Within DFT (PBEsol), In2GaAlSb4 (R3m) (+2% biaxial strain in the (0001) plane) is found to have a cell volume per atom of 32.6 A^3/atom.
Ti3Mo3Co7 (R3m) (+1.5% biaxial strain in the (11-20) plane) was studied in MACE-MPA-0 (machine-learned potential), where its cell volume per atom equals 13.1 A^3/atom.
CGeO<sub>4</sub> (P4/nbm, No. 125) was studied in DFT (PBE), where its cell volume per atom equals 7.9 A^3/atom.
Within PET-MAD-S 1.6 (machine-learned potential), dicopper tin trisulfide (Cc, No. 9) (uniaxial strain ∥ [010]: -1.2%) is found to have a cell volume per atom of 19.9 A^3/atom. Experiment gives unstrained Cu2SnS3 (Cc) a volume of 20.06 Å³/atom (293 K, diffraction).